Simulation summary

formula & symmetry & theory & remark & result & measured \\
\hline
Hf$_2$ZrTaFe$_8$ & P3m1, #156 & PBEsol & - & stiffness matrix element C13 126.0 GPa; stiffness matrix element C33 342.3 GPa; stiffness matrix element C44 80.68 GPa; maximum local spin moment 1.567 Bohr magnetons; Poisson's ratio (Voigt–Reuss–Hill average) 0.304 & - \\
TaFeGe & P63mc & PBEsol & - & stiffness matrix element C13 134.9 GPa; stiffness matrix element C33 255.7 GPa; stiffness matrix element C44 86.22 GPa; maximum local spin moment 0.835 Bohr magnetons; Poisson's ratio (Voigt–Reuss–Hill average) 0.309; v$_L$ (polycrystal) 5.112 km/s & - \\
manganese dicyanamide & P4₂/mnm, #136 & PBEsol & not the ground state & stiffness matrix element C13 36.82 GPa; stiffness matrix element C33 156.4 GPa; stiffness matrix element C44 6.44 GPa; maximum local spin moment 4.190 Bohr magnetons; Poisson's ratio (Voigt–Reuss–Hill average) 0.377 & MnC4N6 (Pnnm): ordered moment 4.61 μB (for Mn, neutron powder diffraction) \\
ordered Cd$_{0.4}$Hg$_{0.4}$Zn$_{0.2}$S & I$\bar{4}$m2, #119 & PBEsol & - & stiffness matrix element C13 57.04 GPa; stiffness matrix element C33 79.97 GPa; stiffness matrix element C44 27.39 GPa; Poisson's ratio (Voigt–Reuss–Hill average) 0.365; v$_L$ (polycrystal) 3.873 km/s; transverse sound velocity v$_t$ of the polycrystalline aggregate 1.788 km/s & - \\